[DFT (PBE)] molybdenum (Im-3m): unit-cell parameter a = 3.162 Å, density = 10.08 g/cm³, average nearest-neighbour interatomic distance = 2.739 Å; vs experimental value: a = 3.15 Å (bcc, 298 K), density = 10.2 g/cm³ (bc cubic, 293 K)
[DFT-LDA] B20 nickel monosilicide (P2_13): mean density of states in a window of roughly ±0.2 eV centred on E_F = 0.327 states/eV per atom
[HSE06@PBE] MgLa2S4 (Fd-3m): theoretical minimum direct band gap = 2.633 eV
[DFT (PBE)] cubic CaTiO3 (Pm-3m), at 3 GPa: V/N = 11.6 Å3/atom; vs experimental value: CaTiO3 (Pnma) at ambient pressure: volume = 11.17 Å³/atom (298 K, diffraction)
[DFT (PBEsol)] ScInGa2O6 (R3), sheared by +1.5% between the [1-100] and [11-20] axes: strain-induced change in total energy = 0.606 meV per atom, tangential stress = 1.198 GPa
[DFT (PBE)] RuPdNiSi6 (I4mm): V/N = 14.9 Å3/atom
[DFT (PBEsol)] GeSn2N4 (P21/m), -1% uniaxial strain along [001] (remark: doubtful): hole effective mass (harmonic mean over directions) = 4.645 m_e
[PBE+D3(BJ)] tungsten disulphide (P6_3/mmc), (0001)-plane biaxial strain: -1.2%: low-frequency dielectric constant = 11.6
[DFT (PBE)] Zr4RuPt3Si4 (Pm), +3% [010] uniaxial strain: mean density of states in a window of roughly ±0.4 eV centred on E_F = 0.535 states/eV per atom, strain-induced change in total energy = 8.732 meV per atom, axial stress under uniaxial loading (tensile positive) = 5.600 GPa
[DFT (PBEsol)] CoCuAl5 (Cm), (010)-plane biaxial strain: -1%: V/N = 13.9 Å3/atom
[r2SCAN meta-GGA] Mg2PI (R3m) (remark: doubtful): electron band mass = 0.22 m_e
[MACE-MPA-0 (machine-learned potential)] HfSnO4 (P-3m1): V/N = 30.2 Å3/atom
[DFT-LDA] GeZn2O3 (P6_3mc): theoretical minimum direct band gap = 1.048 eV
[MACE-MPA-0 (machine-learned potential)] tantalum diselenide, ultrathin sheet: lowest optical-branch frequency at the BZ center (negative for an imaginary mode) = 128.8 cm-1
[PET-OMat-S (machine-learned potential)] alpha-LiAlO2 (R-3m), -0.5% biaxial strain in the (0001) plane: strain-induced change in total energy = 0.604 meV per atom, direction-averaged in-plane stress σ_ip (positive for tension) = -2.394 GPa
[DFT (PBE)] Sn2CdSeTe2 (P3m1): B_0 = 42 GPa
[DFT (PBEsol)] Pb7C4Ge3 (R3m), P = 3 GPa: unit-cell parameter a = 3.572 Å, cell parameter along the c axis = 83.00 Å, density = 9.320 g/cm³, average nearest-neighbour interatomic distance = 2.419 Å, mean first-shell distance ⟨R⟩ for the Pb site = 2.390 Å
[r2SCAN meta-GGA] LaMnRuSi2 (I-4m2), +3% uniaxial strain along [100], other dimensions held: net magnetization = 0.53 Bohr magnetons per atom
[LAK] FeSi-type ruthenium monosilicide (P2_13): V/N = 13.4 Å3/atom
[vdW-DF2] vanadyl arsenate (P-1), (001)-plane biaxial strain: +3% (remark: doubtful): hole effective mass (harmonic mean over directions) = 6.022 m_e
[PET-MAD-S 1.6 (machine-learned potential)] MoC (P4/nmm), at 10 GPa: V/N = 10.0 Å3/atom
[DFT (PBEsol)] GaVC2 (P6_3mc): V/N = 11.7 Å3/atom
[EAM (force field)] CoPtPdNi (Pmmm): V/N = 12.9 Å3/atom
[rev-vdW-DF2] Al3B5As8 (Pm), P = 4 GPa: V/N = 16.0 Å3/atom
[rev-vdW-DF2] SnSi2CGe2 (P3m1), at 8 GPa: ΔV/V = -9.765 %
[DFT (PBE)] In3GaS6 (R3), under uniaxial strain of +1.5% in the [11-20] direction, other dimensions fixed: strain-induced change in total energy = 1.616 meV per atom, axial stress under uniaxial loading (tensile positive) = 1.665 GPa
[DFT-LDA] Sn2Cd2Se3Te (P4/mmm): E_form = -0.36 eV per atom
[MACE-MPA-0 (machine-learned potential)] CsRbCl8 (Pc), (100)-plane biaxial strain: -1.5%: strain-induced change in total energy = 0.429 meV per atom, direction-averaged in-plane stress σ_ip (positive for tension) = -0.137 GPa
[DFT (PBEsol)] HfTi3O8 (C222), (010)-plane biaxial strain: +1.5%: strain-induced change in total energy = 4.580 meV per atom, direction-averaged in-plane stress σ_ip (positive for tension) = 4.255 GPa
[DFT (PBEsol)] Ba2AuSbS4 (Pmmm), P = 1.5 GPa: unit-cell parameter a = 4.135 Å, density = 5.629 g/cm³, average nearest-neighbour interatomic distance = 2.746 Å, distance from barium to the closest atom in its first coordination shell = 2.849 Å, ΔV/V = -3.999 %
[DFT (PBE)] PbGe (I-4m2), in the PbSn lattice: average nearest-neighbour interatomic distance = 3.158 Å, mean Ge-site bond distance (CN = 6) = 3.205 Å
[PET-OMAD-S (machine-learned potential)] niobium digermanide (I4/mmm), MoSi2-type before relaxation: E_form = -0.36 eV per atom; vs experimental value: NbGe2 (hexagonal, P6222): formation enthalpy = -87.1 kJ/mol (298 K, derived from disproportionation temperature and thermodynamic data)